DFT results

Calculations on GeO2 (I-4m2) with LAK yield a calculated VBM–CBM gap of 4.01 eV. As measured, GeO2 (amorphous) has an optical gap of 5.63 eV.

With revPBE, we obtain for wurtzite magnesium telluride (under biaxial strain of +0.5% in the (0001) plane) a cell volume per atom of 35.8 A^3/atom. In experiments on unstrained MgTe (P63mc), the volume is 32.42 Å³/atom (diffraction).

With PBEsol, we obtain for AlGa3O6 (R3) (+1.6% biaxial strain in the (10-10) plane) a hole conductivity effective mass (directional harmonic mean) of 1.349 m_e, a ΔE vs. the undeformed cell of 5.494 meV per atom and a mean in-plane stress σ<sub>∥</sub> (positive = tensile) of 6.040 GPa.

With PBEsol, we obtain for Mn<sub>2</sub>OSe (R-3m) a cell volume per atom of 13.2 A^3/atom.

Calculations on Sn (Pm-3m) with LAK yield a cell volume per atom of 31.7 A^3/atom. As measured, Sn (I41/amd) has a volume of 27.06 Å³/atom (298 K, diffraction).

Calculations on Li<sub>4</sub>Sb<sub>3</sub>Br<sub>3</sub> (Cm) with PET-OMAD-S (machine-learned potential) (remark: without LO-TO splitting) yield a highest phonon wavenumber at q = 0 (without LO–TO splitting) of 417 cm⁻¹.

With AM05, we obtain for Sn3ZnSeTe3 (R3m) a ΔE<sub>f</sub> of -0.15 eV atom⁻¹.

With PBE, we obtain for YInAlN3 (P3m1) a ΔE<sub>f</sub> of -0.70 eV atom⁻¹.

Calculations on ordered InP<sub>0.5</sub>As<sub>0.25</sub>Sb<sub>0.25</sub> (P-4m2) (under biaxial strain of +1.5% in the (001) plane) with PBE+D3(BJ) yield a cell volume per atom of 29.2 A^3/atom.

Calculations on NbTiSi<sub>2</sub> (Pmmm) ([010] axis strained uniaxially by -1.5%) with LDA yield an a-axis lattice constant of 3.551 Å, a b-axis lattice constant of 3.683 Å, a unit-cell edge length c of 4.444 Å, a density of 5.626 g/cm3, a mean nearest-neighbor separation of 2.558 Å and a shortest Nb–neighbor distance in the first coordination shell of 2.558 Å.

Calculations on hcp elemental tantalum (P6<sub>3</sub>/mmc) with EAM (force field) (remark: doubtful: it relaxed to a cell whose proportions differ from the given one's by over 8%) yield a cell volume per atom of 17.7 A^3/atom. When Ta (P-421m) is measured, the volume is 18.44 Å³/atom (295 K, diffraction).

Calculations on a sheet of ordered WS<sub>1.5</sub>Se<sub>0.5</sub> (biaxially strained in plane by +4%) with PBE (remark: doubtful) yield a valence band maximum below the vacuum level of 5.53 eV.

With PBE, we obtain for AlFe<sub>3</sub>O<sub>6</sub> (R3) (under uniaxial strain of +1.6% in the [0001] direction, other dimensions fixed) a magnetic moment per atom of 0.50 μB per atom.

With PBEsol, we obtain for HfSn2GeO8 (Pmmm) (-1.6% biaxial strain in the (100) plane) an a-axis lattice constant of 3.170 Å, a b-axis lattice constant of 6.555 Å, a unit-cell edge length c of 6.584 Å, a density of 7.483 g/cm3, a mean nearest-neighbor separation of 1.983 Å and a shortest Ge–neighbor distance in the first coordination shell of 1.915 Å.

With PBE, we obtain for Ga5AlAs3Sb3 (P3m1) a calculated VBM–CBM gap of 0.00 eV.

Calculations on MoReS3Se (P3m1) with PBE yield a D(E) averaged from about 0.4 eV below to about 0.4 eV above E<sub>F</sub> of 0.439 states/eV per atom, a degree of spin polarisation around E<sub>F</sub> of 11.57 % and a highest spin moment of any atom of 0.457 μB.